Simulation summary

Compound, Symmetry, System, Method, Remark, Result, expt.
Pd7Pt5, Cm, "Ag replacing Pd (Ag(Pd)) (site 4 of 7), 1/21 substitution", PBEsol, -, substitution energy 0.21 eV, -
(11-20)-oriented Ni3PtCo surface, R3m, film 5.1 angstroms in thickness, HSE06, -, density of states within about 0.2 eV of the Fermi energy 0.227 states/eV per atom; spin polarization near EF 13.94 %; maximum spin magnetic moment on a single atom 2.274 μB, -
Ga4AlN3As2, P1, -, PBE0, -, calculated band gap 2.30 eV, -
SnPb2ZnSe2S2, P2_1/m, -, PBEsol, -, average distance d_avg from Zn to the 6 nearest atoms 2.796 angstrom, -
Au3Ba2Ge, Pmm2, -, WC, -, density of states within about 0.4 eV of the Fermi energy 0.536 states/eV per atom, -
SiGeBi6O14, C2, -, r2SCAN, -, cell volume per atom 13.4 A^3/atom, -
AlSiP3, Pnma, "(001) surface, 12.1 Å film", PBEsol, -, surface energy σ 0.80 J/m2, -
SnPdTi6, Pm-3, "neutral missing Ti atom (v(Ti)), pure-element reservoirs, 32-atom supercell", PET-MAD-S 1.6 (machine-learned potential), -, formation energy E_f 2.09 eV, -
BiPt8, C2/m, -, WC, -, calculated band gap 0.00 eV, -
In3SbTe2, C2/m, "P substituting for Te, 1 in 10", r2SCAN, -, density of states within about 0.4 eV of the Fermi energy 0.265 states/eV per atom, -
Ni9VMg2, P4/mmm, -, GAM, -, maximum spin magnetic moment on a single atom 0.465 μB, -
NbTi3Zr2N6, Pm, "neutral missing Ti atom (v(Ti)) (site 3 of 3), cell size N_atoms = 24", WC, -, density of states within about 0.4 eV of the Fermi energy 0.352 states/eV per atom, -
potassium hexafluoropalladate(IV), P-3m1, "Ni replacing Pd (Ni(Pd)), 1/6 substitution", HSE06, -, substitution energy -1.21 eV, -
Rh2CaGe2, P4/nmm, "neutral missing Ca atom (v(Ca)), cell size N_atoms = 30", vdW-DF2, -, density of states within about 0.4 eV of the Fermi energy 0.464 states/eV per atom, -
HgCd5MgTe7, P1, "neutral Mg antisite on the Cd site (Mg(Cd)) (site 2 of 5), pure-element reservoirs, 28-atom supercell", PET-OMat-S (machine-learned potential), -, formation energy E_f -0.83 eV, -
W2Nb2S7Te, P3m1, "Sb replacing Nb (Sb(Nb)) (3-fold site), 16.7% Sb substitution", rVV10, -, density of states within about 0.4 eV of the Fermi energy 0.372 states/eV per atom, -
Hf5S6Se2Te2, Cm, "neutral missing Te atom (v(Te)) (site 1 of 2), cell size N_atoms = 30", rVV10, doubtful: it relaxed to a cell whose proportions differ from the given one's by over 8%, density of states within about 0.4 eV of the Fermi energy 0.366 states/eV per atom, -
Sc3Zr2N4, R-3m, "(10-11) surface, 5.5 Å film", r2SCAN, -, mean distance to the closest neighbouring atom 2.077 angstrom; slab thickness d between the centres of the outermost atoms 6.269 angstrom; shortest interatomic distance 1.932 angstrom, -
ordered WS0.5Se1.5, P3m1, "Cr replacing W (Cr(W)) (site 4 of 4), 1/12 substitution", rVV10, -, substitution energy 0.29 eV, -
L12 uranium trialuminide, -, -, PET-OMat-S (machine-learned potential), not the ground state, cell volume per atom 19.4 A^3/atom, volume = 19.23 Å³/atom (diffraction)
ZnSn2O3, Pmn2_1, "two-dimensional structure, 1L nanosheet", rVV10, -, electron effective mass m* 0.53 mₑ, -
ZnSc4N3, P6_3/mmc, "C replacing N (C(N)) (site 2 of 2), 5.56% C substitution", r2SCAN, -, a 3.197 angstrom; length of lattice vector c 24.71 angstrom; ⟨d⟩ from the doped site to its 6 NNs 2.254 angstrom; relative variation of the volume per atom 0.630 %, -
Fe4RuTi5, P4/mmm, -, HSE06, doubtful: it includes the strain energy of another functional's geometry, formation energy from the elements -0.20 eV atom⁻¹, -
(10-10)-oriented Zn4Sc2YMg surface, R-3m, film 5.4 angstroms in thickness, PBEsol, -, surface energy σ 1.28 J/m2, -